Simulation summary

crystal, space group, case, functional, remark, result, measured
monoclinic Mg5OPb2Sr, Cm, -, MACE-MPA-0 (machine-learned potential), -, volume 22.6 Å³ per atom, -
tetragonal strontium stannate, I4/mcm, uniaxially strained by -2.4% along [110], r²SCAN, -, electron effective mass 0.31 electron masses, -
tetragonal niobium pentafluoride, P4/n, -, HSE06+D3, -, lattice constant a 6.427 Å; lattice constant c 4.199 Å; density 3.598 g/cm³; mean distance to the nearest neighbour 1.856 Å; shortest distance from F to its first shell of neighbours 1.851 Å; longest distance from F to its first shell of neighbours 1.884 Å, "NbF5 (monoclinic, C2/m): density = 3.54 g/cm³ (single crystal)"
monoclinic C5H8NO3PS, P21/c, under an applied pressure of 1.5 GPa, r2SCAN+D3(BJ), -, volume 9.3 Å³ per atom, "C5H8NO3PS (P21/c) at ambient pressure: volume = 10.47 Å³/atom (180 K, diffraction)"
Mg2InSbO6, R3, -, PBEsol, -, onset of strong absorption (10 per μm) 3.438 eV; reflectance at 589 nm 13.44 %; refractive index at 589 nm 2.157; extinction coefficient at 589 nm 0.000; refractive index at 193 nm 2.006; extinction coefficient at 193 nm 0.716, -
Sc4AsSe4, C2/m, -, rVV10, doubtful: it includes the strain energy of another functional's geometry, formation energy -1.61 eV per atom, -
tetragonal K2Nb2O7Sr, I4/mmm, -, PBEsol, -, mean electronic relative permittivity 4.586; long-wavelength refractive index (mean over directions) 2.141; lowest optical phonon at the zone centre (negative if imaginary) -33.58 cm⁻¹, -
tetragonal BiLa4S7, P-4m2, -, r²SCAN, -, volume 24.3 Å³ per atom, -
NbPd2Al, P63/mmc, on the lattice of HfPd2Al, MS-B86bl, -, density of states within about 0.2 eV of the Fermi level 0.750 states/eV per atom, -
trigonal S8TiWZr2, P-3m1, -, r2SCAN+D3(BJ), -, computed band gap 0.00 eV, -
trigonal Co6RhRu3, P3m1, uniaxially strained by +1.5% along [1-100], HSE06, -, computed band gap 0.00 eV, -
rhombohedral BiLaO2, R-3m, -, HSE06, -, density of states within about 0.2 eV of the Fermi level 0.124 states/eV per atom, -
trigonal AgBTi, P-3m1, -, HSE06, -, density of states within about 0.2 eV of the Fermi level 0.285 states/eV per atom, -
tetragonal As2KMg4P, P4/mmm, under an applied pressure of 3 GPa, r²SCAN, -, hole mass (harmonic mean over directions) 0.587 m_e, -
monoclinic C12H16CdN2O8, C2/m, under an applied pressure of 4.5 GPa, r2SCAN+D3(BJ), -, lattice constant a 13.44 Å; lattice constant b 6.185 Å; lattice constant c 8.416 Å; density 2.260 g/cm³; mean distance to the nearest neighbour 1.135 Å; shortest distance from C to its first shell of neighbours 1.076 Å, -
orthorhombic Mo4W3, Fmm2, uniaxially strained by -1.6% along [001], r²SCAN, -, longest distance from W to its first shell of neighbours 2.755 Å; mean transverse strain 0.504 %, -
cotunnite HfO2, Pnma, -3% biaxial strain in the (001) plane, SevenNet-0 (machine-learned potential), -, "energy relative to the unstrained cell 21.54 meV/atom; mean in-plane stress, positive in tension -11.82 GPa", -
monoclinic NbSTe, Cm, under an applied pressure of 6 GPa, r2SCAN+rVV10, -, longest distance from S to its first shell of neighbours 2.512 Å; change in volume -10.74 %, -
tetragonal CrN4Ti4, I4/m, +2.4% (001) biaxial strain, r²SCAN, -, volume 10.6 Å³ per atom, -
tetragonal F6MgMnRb2, P4/mmm, -, PBEsol+DMFT, not the ground state, computed band gap 7.22 eV, -
orthorhombic tungsten diphosphide, Cmc21, -, PBEsol, -, computed band gap 0.00 eV, "band gap = 0 eV (a metal, no gap)"
MnNi3S4, P-43m, -, optB88-vdW+SOC, -, computed band gap 0.00 eV, -
cubic CoTa7, Im-3m, -, PBEsol, -, volume 16.7 Å³ per atom, -
monoclinic Fe4Ge5Si3, C2, -, HSE06, -, computed band gap 0.76 eV, -